LaYSc2O6 [P-3m1] was studied in MACE-MPA-0 (machine-learned potential) (remark: without LO-TO splitting), where its highest zone-center phonon equals 676 cm⁻¹.
WTiO₄ [Pnc2, no. 30] was studied in PBE, where its volume equals 10.9 Å³ per atom.
orthorhombic LaScO3 [Pnma] was studied in PBEsol, where its lowest optical phonon at the zone centre (negative if imaginary) equals 90.21 cm⁻¹.
Within PBEsol, a 2D sheet of InSe is found to have an electron affinity of 3.72 eV.
Within PET-OMat-S (machine-learned potential), VC [Fm-3m, no. 225] (in the unit cell of TaC) is found to have a shear modulus (Hill average) of 85.53 GPa, a Young's modulus (Hill average) of 205.9 GPa, an elastic constant C11 of 171.2 GPa, an elastic constant C12 of 88.25 GPa, an elastic constant C44 of 138.3 GPa and a Poisson's ratio (Hill average) of 0.204. As measured, unstrained VC (B1, Fm-3m) has a Young's modulus of 434 GPa. As measured, unstrained VC (cubic, Fm-3m) has a Poisson's ratio of 0.22.
A sheet of CoPtBr4 was studied in PBEsol, where its density of states within about 0.2 eV of the Fermi level equals 1.207 states/eV per atom, its spin polarisation near the Fermi level equals -39.39 % and its largest spin moment on one atom equals 2.227 μB.
CuBr2 [P-3m1] was studied in r²SCAN+rVV10, where its magnetic moment equals 0.33 μB per atom.
Within SevenNet-l3i5 (machine-learned potential), Cs4AgF5 [C2/m] is found to have a volume of 30.8 Å³ per atom.
ordered Zr₀.₂₅Hf₀.₇₅O₂ [Cm, no. 8] (in the unit cell of ZrTi₃O₈) was studied in PW91, where its computed band gap equals 4.70 eV.
ZrSe2 [Fm-3m] was studied in LDA, where its mean Fermi velocity equals 3.502 10⁵ m/s.
RuCoAl2 [Fm-3m] was studied in PBE (remark: doubtful), where its density of states within about 0.2 eV of the Fermi level equals 0.509 states/eV per atom.
Within PBE+U, BaSrTi2O6 [R3m] (-1% biaxial strain in the (0001) plane) is found to have a computed band gap of 2.46 eV. Measurements on Ba0.5Sr0.5TiO3 (alloy, Pm-3m) find an optical gap of 3.2 eV (film, spin-coated at 8000 rpm on Si, annealed at 850 C, Tauc plot from reflectance).
Within PBE+D3(BJ), PtTe₂ [P-3m1, no. 164] (under biaxial strain of +2% in the (10-10) plane) is found to have a lattice constant c of 5.203 Å, a density of 10.06 g/cm³, a mean distance to the nearest neighbour of 2.699 Å, a shortest distance from Te to its first shell of neighbours of 2.699 Å, a longest distance from Te to its first shell of neighbours of 2.722 Å and a strain normal to the (10-10) plane of -1.389 %. When unstrained PtTe2 (CdI2 type (C6), P-3m1) is measured, a = 4.01, c = 5.2 Å. When unstrained PtTe2 (CdI2 type, P-3m1) is measured, the density is 9.8 g/cm³ (single crystal, slightly Pt-deficient, trace S, hydrostatic weighing).
Within PBEsol, La₂CdSnO₆ [P2₁/c, no. 14] (sheared by +2.4% between the [100] and [010] axes) is found to have an electron effective mass of 0.62 electron masses.
TaW₂Mo [P2/m, no. 10] (under uniaxial strain of +2% in the [010] direction, other dimensions fixed) was studied in EAM (force field), where its energy relative to the unstrained cell equals 8.541 meV/atom and its uniaxial stress, positive in tension equals 8.262 GPa.
Within LDA, HfZrN2 [P-6m2] (remark: doubtful) is found to have a mean Fermi velocity of 4.873 10⁵ m/s.
Within PBE, 2H-AlP is found to have an elastic constant C33 of 171.0 GPa and an elastic constant C44 of 38.58 GPa.
Within PBE, a sheet of MnP2GeTe6 is found to have a magnetic moment of 0.12 μB per atom.
MoAg [Cmmm, no. 65] (+2% [001] uniaxial strain) was studied in PBE (remark: without LO-TO splitting), where its highest zone-center phonon equals 189 cm⁻¹.
CoPdSi₂ [P2₁, no. 4] (under biaxial strain of -4.5% in the (001) plane) was studied in PET-OMat-S (machine-learned potential), where its volume equals 12.5 Å³ per atom.
MnGeO₃ [R3c, no. 161] (under biaxial strain of -3.6% in the (0001) plane) was studied in LDA, where its magnetic moment equals 0.00 μB per atom.
Li₂CuSn [F-43m, no. 216] was studied in PET-OMat-S (machine-learned potential), where its volume equals 15.6 Å³ per atom. In experiments on it, the volume is 15.49 Å³/atom (diffraction).
Within HSE06@PBE, MgZn4O5 [C2/m] (+2.25% uniaxial strain along [001], other dimensions held) is found to have a computed smallest direct gap of 3.454 eV. Experiment gives Zn0.8Mg0.2O (alloy, Fm-3m) a smallest direct gap of 4.73 eV (film, abstract says band gap).
Within PBE+D3(BJ), ordered NbSe₀.₅Te₁.₅ [P3m1, no. 156] is found to have a formation energy of -0.52 eV per atom.
WMo2 [P-3m1] was studied in AM05 (remark: without LO-TO splitting), where its highest zone-center phonon equals 246 cm⁻¹.
wurtzite InP (1.5 GPa) was studied in GFN1-xTB (tight binding) (remark: without LO-TO splitting), where its highest zone-center phonon equals 348 cm⁻¹. Experiment gives InP (zinc blende (B3), F-43m) at ambient pressure a highest zone-centre phonon of 306.9 cm⁻¹ (confocal micro-Raman).
Within PBE, Rb4ZrSe4 [P-43m] (+1% biaxial strain in the (110) plane) (remark: doubtful) is found to have a hole mass (harmonic mean over directions) of 5.163 m_e.
NaBr [P6₃/mmc, no. 194] (P-62m starting geometry) was studied in PBE0, where its computed band gap equals 5.36 eV. As measured, NaBr (Fm-3m) has a band gap of 7.1 eV.
AgAl₅Se₈ [F-43m, no. 216] was studied in WC (remark: doubtful: the gap is so narrow that the bands may be inverted), where its electron effective mass equals 0.08 electron masses.
InAl2 [P-3m1] was studied in PET-MAD-S 1.6 (machine-learned potential), where its volume equals 19.2 Å³ per atom.
ordered Hf₀.₂₅Zr₀.₇₅O₂ [C2/c, no. 15] was studied in SevenNet-0+D3(BJ) (machine-learned potential), where its volume equals 11.4 Å³ per atom.
W₂Ta [Fmmm, no. 69] was studied in MS2 (remark: doubtful: it includes the strain energy of another functional's geometry), where its formation energy equals -0.06 eV per atom.